compound  symmetry  method  ΔE_f [eV per atom]  experiment
BaPt  Fm-3m  r²SCANh  -0.80  -
orthorhombic iridium monosilicide  -  r2SCAN  -0.73  formation enthalpy = -129 kJ/mol
Ba3Nb5O14N  P2  r²SCANh  -2.98  -
YIn11N12  P3m1  r²SCAN+rVV10  -0.28  -